Calculations on WV2Re2Al (space group Pm) (2 + 2 superlattice) with DFT-r2SCAN yield a density of states within about 0.4 eV of the Fermi energy of 0.547 states/eV per atom.
Calculations on ordered TiTaGe₀.₅Si₀.₅ (space group P4mm, #99) with r²SCAN+rVV10 yield a density of states within about 0.4 eV of the Fermi energy of 0.576 states/eV per atom.
With DFT-PBEsol, we obtain for CuGeAsTe (space group R3m, #160) a density of states within about 0.4 eV of the Fermi energy of 0.296 states/eV per atom.
With optPBE-vdW, we obtain for NbCrB₃ (space group C2/m, #12) (superlattice with 2/2 periodicity) a density of states within about 0.4 eV of the Fermi energy of 0.472 states/eV per atom, a spin polarisation in the vicinity of the Fermi level of 1.98 % and a maximum local spin moment of 1.122 Bohr magnetons.
With DFT (LDA), we obtain for NiGe2 (space group Pnnm) a density of states within about 0.4 eV of the Fermi energy of 0.394 states/eV per atom.
With DFT-r2SCAN, we obtain for Fe2Ni5Pd5 (space group Pmma) (2 + 2 superlattice) a density of states within about 0.4 eV of the Fermi energy of 0.760 states/eV per atom, a spin polarisation in the vicinity of the Fermi level of -61.74 % and a maximum local spin moment of 3.395 Bohr magnetons.
Calculations on Ti₆InSn (space group P2₁/m, #11) (superlattice with 2/2 periodicity) with DFT-PBEsol yield a density of states within about 0.4 eV of the Fermi energy of 1.114 states/eV per atom.
With PBEsol+SOC, we obtain for Ni₃Bi (space group Pm3̄m, #221) a density of states within about 0.4 eV of the Fermi energy of 0.841 states/eV per atom.
With DFT-r2SCAN, we obtain for Ti₂AgAu (space group Pmm2, #25) (superlattice with 3/3 periodicity) a density of states within about 0.4 eV of the Fermi energy of 0.732 states/eV per atom, a spin polarisation in the vicinity of the Fermi level of 14.44 % and a maximum local spin moment of 1.127 Bohr magnetons.
With GAM, we obtain for Nb₂Te₂S (space group C2/m, #12) a density of states within about 0.4 eV of the Fermi energy of 0.385 states/eV per atom.
With PBEsol+D3, we obtain for AgCuAuInBi₂ (space group Pmm2, #25) (superlattice with 1/1 periodicity) a density of states within about 0.4 eV of the Fermi energy of 0.354 states/eV per atom.
Calculations on ordered Zr₀.₅Ti₀.₅TaCo (space group Cmmm, #65) (superlattice with 1/1 periodicity) with DFT-PBEsol yield a density of states within about 0.4 eV of the Fermi energy of 1.094 states/eV per atom.
With DFT-PBEsol, we obtain for Co₂ZrGe₂ (space group I4/mmm, #139) a density of states within about 0.4 eV of the Fermi energy of 0.702 states/eV per atom.
Calculations on HoTiGe (space group P4/nmm, #129) with PBEsol+U yield a density of states within about 0.4 eV of the Fermi energy of 1.829 states/eV per atom, a spin polarisation in the vicinity of the Fermi level of -43.46 % and a maximum local spin moment of 3.401 Bohr magnetons. As measured, HoTiGe (P4/nmm) has an ordered moment of 10 μB (for Ho, 2 K, neutron powder diffraction).
With DFT-PBEsol, we obtain for GdRuPd (space group Imma, #74) a density of states within about 0.4 eV of the Fermi energy of 0.772 states/eV per atom, a spin polarisation in the vicinity of the Fermi level of -4.54 % and a maximum local spin moment of 6.820 Bohr magnetons.
With mTASK, we obtain for hexagonal NbB₂ a density of states within about 0.4 eV of the Fermi energy of 0.308 states/eV per atom.
Calculations on ordered AlSb₀.₅As₀.₅ (space group P6̄m2, #187) (superlattice with 1/1 periodicity) with DFT-PBEsol yield a density of states within about 0.4 eV of the Fermi energy of 0.360 states/eV per atom, a highest zone-center phonon frequency of the computed cell of 334.1 cm^-1, a Voigt–Reuss–Hill shear modulus of 30.40 GPa, a Young's modulus (Voigt–Reuss–Hill average) of 80.42 GPa, a Poisson's ratio from the Hill-averaged bulk and shear moduli of 0.323 and a longitudinal sound speed in the polycrystalline material of 4.816 km s⁻¹.
Calculations on BaLiAgGa (space group P2₁/m, #11) (superlattice with 2/2 periodicity) with DFT-r2SCAN yield a density of states within about 0.4 eV of the Fermi energy of 0.549 states/eV per atom.
Calculations on CoNiInBi (space group Pmn2₁, #31) with DFT-HSE06 yield a density of states within about 0.4 eV of the Fermi energy of 0.438 states/eV per atom.
With DFT-r2SCAN, we obtain for ZnHgAs2P2 (space group R3m) (2 + 2 superlattice) a density of states within about 0.4 eV of the Fermi energy of 0.255 states/eV per atom.
Calculations on VPdIr₂Pt₂ (space group Cm, #8) (superlattice with 2/2 periodicity) with DFT-r2SCAN yield a density of states within about 0.4 eV of the Fermi energy of 1.038 states/eV per atom.
Calculations on YNi₂Ge₂ (space group P4/nmm, #129) with DFT (LDA) yield a density of states within about 0.4 eV of the Fermi energy of 0.557 states/eV per atom.
Calculations on Ga₃AsSb₂ (space group F222, #22) with WC yield a density of states within about 0.4 eV of the Fermi energy of 0.387 states/eV per atom.
With optB88-vdW, we obtain for 1T-PtSe2 (space group P-3m1) a density of states within about 0.4 eV of the Fermi energy of 0.261 states/eV per atom, a Voigt–Reuss–Hill shear modulus of 24.57 GPa, a Young's modulus (Voigt–Reuss–Hill average) of 61.37 GPa, a C11 of 143.9 GPa, a C12 of 46.53 GPa and a C13 of 25.77 GPa.
With MS2, we obtain for IrAl₂ (space group Fm3̄m, #225) a density of states within about 0.4 eV of the Fermi energy of 0.417 states/eV per atom.
With rSCAN, we obtain for ordered RuSi₀.₅Ge₀.₅ (space group Fm3̄m, #225) (superlattice with 1/1 periodicity) a density of states within about 0.4 eV of the Fermi energy of 0.170 states/eV per atom.
With r²SCAN+SOC, we obtain for MoPdPt (space group Cmmm, #65) (superlattice with 1/1 periodicity) a density of states within about 0.4 eV of the Fermi energy of 0.712 states/eV per atom.
Calculations on HfTaS₂Se₂ (space group Cm, #8) with vdW-DF3-opt1 yield a density of states within about 0.4 eV of the Fermi energy of 0.382 states/eV per atom.
Calculations on ordered YSn₀.₅Ge₀.₅ (space group C2/m, #12) (superlattice with 4/4 periodicity) with DFT-HSE06 yield a density of states within about 0.4 eV of the Fermi energy of 0.411 states/eV per atom.
With DFT-HSE06, we obtain for Cu₃Ag₃In₂ (space group R3̄m, #166) (superlattice with 1/1 periodicity) a density of states within about 0.4 eV of the Fermi energy of 0.247 states/eV per atom.
With LDA (VWN), we obtain for MgIr2Sn2 (space group Pmmn) a density of states within about 0.4 eV of the Fermi energy of 0.413 states/eV per atom.
With DFT-r2SCAN, we obtain for Fe₂Co₂PtNi (space group P6mm, #183) (superlattice with 1/1 periodicity) a density of states within about 0.4 eV of the Fermi energy of 0.672 states/eV per atom, a spin polarisation in the vicinity of the Fermi level of -64.67 % and a maximum local spin moment of 2.950 Bohr magnetons.